Simulation summary

GFN1-xTB (tight binding) gives ordered AlP0.5As0.25Sb0.25 (Pmm2, #25) (at 3 GPa) a mean atomic volume of 21.3 Å^3/atom. GGA-PBE gives Cu3AgCo4 (I4/mmm, #139) (+0.8% uniaxial strain along [001]) a D(E) averaged from about 0.2 eV below to about 0.2 eV above EF of 0.987 states/eV per atom, a near-EF spin polarization of -70.89 %, a maximum site-projected spin moment of 1.805 μB and an E(ε) − E(0) of 0.095 meV per atom. GGA-PBE gives DyMo2Co10 (Immm) a unit-cell parameter a of 4.667 angstrom, a b-axis length of 8.415 angstrom and a c-axis length of 8.421 angstrom. PBE+D2 gives RbInCuN2 (P-4m2) a D(E) averaged from about 0.2 eV below to about 0.2 eV above EF of 0.906 states/eV per atom and a maximum site-projected spin moment of 0.000 μB. GGA-PBE predicts that ordered Cs0.5Rb0.5Cl (P4/mmm, #123) (+2% biaxial strain in the (001) plane) has a lattice strain perpendicular to the (001) planes of -0.535 %. GFN1-xTB (tight binding) gives VNbTi2N4 (C2/m, #12) a lowest optical phonon frequency at Γ (imaginary shown as negative) of -65.13 cm^-1. GGA-PBEsol predicts that NiBaF4 (Cmc2_1, #36) (+1.5% uniaxial strain along [100]) has a maximum site-projected spin moment of 1.682 μB, an E(ε) − E(0) of 0.895 meV per atom and a σ_uniaxial (tensile > 0) of 1.438 GPa. When unstrained NiBaF4 (orthorhombic, Cmc21) is measured, the ordered moment is 1.96 μB (for Ni, 4.2 K). GGA-PBE predicts that Ag3Sb (Pm-3m, #221) (remark: doubtful) has an average band velocity magnitude at EF of 10.66 10⁵ m/s. HSE06@PBE predicts that SrCaF4 (Imma) has a calculated electronic band gap of 9.10 eV. PET-MAD-S 1.6+D3(BJ) (machine-learned potential) predicts that AlGaO3 (R-3, #148) (+1.6% biaxial strain in the (0001) plane) has a lowest optical phonon frequency at Γ (imaginary shown as negative) of 182.1 cm^-1. LDA (VWN) predicts that L10 NiFe (P4/mmm, #123) has a total magnetic moment per atom of 1.60 μ_B/atom. Experiment gives Fe0.5Ni0.5 (alloy, Fm-3m) a saturation moment per atom of 1.69 μB (experimental value quoted from Swartzendruber et al.). MACE-MPA-0 (machine-learned potential) predicts that TiNbHfO6 (Imm2, #44) has a lowest optical phonon frequency at Γ (imaginary shown as negative) of -104.0 cm^-1. GGA-PBEsol gives rhombohedral GeSe (-1% biaxial strain in the (0001) plane) a lowest optical phonon frequency at Γ (imaginary shown as negative) of 82.94 cm^-1. PET-OMat-S+D3(BJ) (machine-learned potential) gives SrKCO3F (P-6m2, #187) (+2% biaxial strain in the (0001) plane, other dimensions held) an E(ε) − E(0) of 4.855 meV per atom and an average of the two in-plane principal stresses (tension taken as positive) of 2.254 GPa. DFT-LDA gives Sn2CuAg5 (Pmm2, #25) a calculated electronic band gap of 0.00 eV. HSE06@PBE gives RbCs2Cl3 (I4/mmm, #139) a calculated lowest direct bandgap of 6.063 eV.